Computed values

r2SCAN meta-GGA run on AcLi₂NaSb₂ in P3̄m1, #164 finished: electron effective mass m* = 0.40 m0
PET-OMat-S (machine-learned potential) run on Al₃Co in P6₃/mmc, #194, +2.25% uniaxial strain parallel to [0001] finished: volume = 14.4 Å³/atom
TPSS run on CoPd₄Mg₅ in P4/mmm, #123 finished: calculated bandgap energy = 0.00 eV
PET-OMAD-S (machine-learned potential) run on low-temperature monoclinic BiBaO₃ in P2₁/c, #14, (001) biaxial strain, ε = +3% finished: volume = 17.1 Å³/atom [experimental value: unstrained BiBaO3 (P21/c): volume 16.36 Å³/atom (diffraction)]
DFT (PBEsol) run on Ga₄YLaCa₂Si₄ in C2/m, #12, same cell size and shape as Ca₂LaYAl₄Si₄ finished: density of electronic states g(E) within roughly 0.4 eV on either side of the Fermi level = 0.413 states/eV per atom
r²SCANh run on C₁₂H₈AuN₅O₃ in C2, #5, (001) biaxial strain, ε = +0.75% finished: calculated bandgap energy = 2.24 eV
r²SCAN+rVV10 run on WZrSe₄ in P2/m, #10 finished: density of electronic states g(E) within roughly 0.2 eV on either side of the Fermi level = 0.532 states/eV per atom, G_H = 29.20 GPa, aggregate Young's modulus Y (VRH) = 70.62 GPa, ν_H = 0.209
HSE06 hybrid DFT run on Zn₅MgS₄Se₂ in P3m1, #156, at 3 gigapascals finished: volume = 20.6 Å³/atom
PET-OMat-S (machine-learned potential) run on FeIr2 in P21/m finished: B_0 = 301 GPa
PET-OMat-S (machine-learned potential) run on GaSr₂SiAs in P2₁/m, #11 finished: min. optical phonon freq. at Γ (imag. as negative) = 48.79 cm-1
HSE06 hybrid DFT run on CoGe₂ in I4/mmm, #139 finished: v_L (polycrystal) = 4.848 km/s, polycrystalline shear wave velocity = 2.271 km/s, Debye temperature Θ_D from the average sound velocity = 318.2 K
HSE06 hybrid DFT run on β-AlAgO₂, (001) biaxial strain, ε = -0.5% finished: calculated bandgap energy = 2.41 eV [experimental value: unstrained AlAgO2 (Pna21): band gap 2.83 eV]
HSE06 hybrid DFT run on Sn₅Co₂Y₄ in C2/m, #12, (010) biaxial strain, ε = -1% finished: calculated bandgap energy = 0.00 eV
r2SCAN meta-GGA run on Cu3SbSe4 in I-42m, -0.75% biaxial strain in the (110) plane finished: cell length a = 5.664 angstrom, unit-cell parameter c = 11.21 angstrom, mass density = 5.803 g cm⁻³, avg. NN distance r_NN = 2.419 angstrom, minimum distance from Sb to its nearest neighbors = 2.600 angstrom, distance from antimony to the furthest atom in its first coordination sphere = 2.610 angstrom [experimental value: unstrained Cu3SbSe4 (I-42m): density 6 g/cm³ (298 K, pycnometric); unstrained Cu3SbSe4 (tetragonal, I-42m): a = 5.654, c = 11.256 Å]
r²SCAN+D3(BJ) run on Ga₂In₂Te₃O₃ in Cm, #8 finished: formation enthalpy = -0.95 eV atom⁻¹
PET-MAD-S 1.6 (machine-learned potential) run on Hg6S2Se3Te in Pm finished: B_0 = 47 GPa
r2SCAN meta-GGA run on delafossite CuScO₂ in R3̄m, #166, (0001) biaxial strain, ε = +3% finished: energy difference ΔE with respect to the unstrained lattice = 15.38 meV atom⁻¹, mean in-plane normal stress in the tension-positive convention = 6.442 GPa
r2SCAN meta-GGA run on NiMo₄Ti₅ in P4/mmm, #123 finished: formation enthalpy = -0.11 eV atom⁻¹
N12 run on RhIrFe₂Zr₄ in P4/mmm, #123 (remark: doubtful: it includes the strain energy of another functional's geometry) finished: formation enthalpy = -0.54 eV atom⁻¹
DD-RSH-CAM run on Pb₂SrTe₃ in P3̄m1, #164 finished: calculated minimum direct energy gap = 1.597 eV
PET-OMat-S (machine-learned potential) run on ZrCuLa₃S₇ in P6₃, #173 finished: elastic modulus C44 = 5.08 GPa, ν_H = 0.426, v_L (polycrystal) = 3.715 km/s, polycrystalline shear wave velocity = 1.337 km/s, Debye temperature Θ_D from the average sound velocity = 156.5 K
MACE-MPA-0 (machine-learned potential) run on Pb₂CoMn₃V₂ in R3m, #160 finished: min. optical phonon freq. at Γ (imag. as negative) = 60.62 cm-1
LAK run on Zn₄BeSe₃Te₂ in Imm2, #44 (remark: doubtful: it includes the strain energy of another functional's geometry) finished: formation enthalpy = -0.71 eV atom⁻¹
PET-OMat-S (machine-learned potential) run on Zr₄Ti₄CN in C2/m, #12 finished: B_0 = 112 GPa
DFT (PBEsol) run on double perovskite PtNiLa₂O₆, ferromagnetic order finished: highest spin magnetic moment among all atomic sites = 1.406 Bohr magnetons
PBEsol+DMFT run on GaFeSc₂C in P4/mmm, #123 finished: calculated bandgap energy = 0.00 eV
MVS run on PtBa₂LiO₆ in I4/mmm, #139 finished: calculated bandgap energy = 0.00 eV
HSE06 hybrid DFT run on CdAg₂GeTe₃S in Cm, #8, Cm ordering, 67% unlike pairs finished: volume = 29.8 Å³/atom
rVV10 run on C₄H₅N₃O₅ in P1̄, #2, at 1 gigapascals finished: calculated minimum direct energy gap = 2.422 eV
MGGAC run on fcc Ar finished: electron effective mass m* = 0.58 m0 [experimental value: electron mass 0.45 m_e (solid, from Wannier series of CH3I impurity, impurity exciton spectra)]
DFT-LDA run on KCNS in Pbcm, #57 (remark: doubtful) finished: hole effective mass (harmonic mean over directions) = 1.242 m0
DFT (PBEsol) run on ZnCuAgSiSe₄ in I4̄, #82 (remark: doubtful: the gap is so narrow that the bands may be inverted) finished: electron effective mass m* = 0.06 m0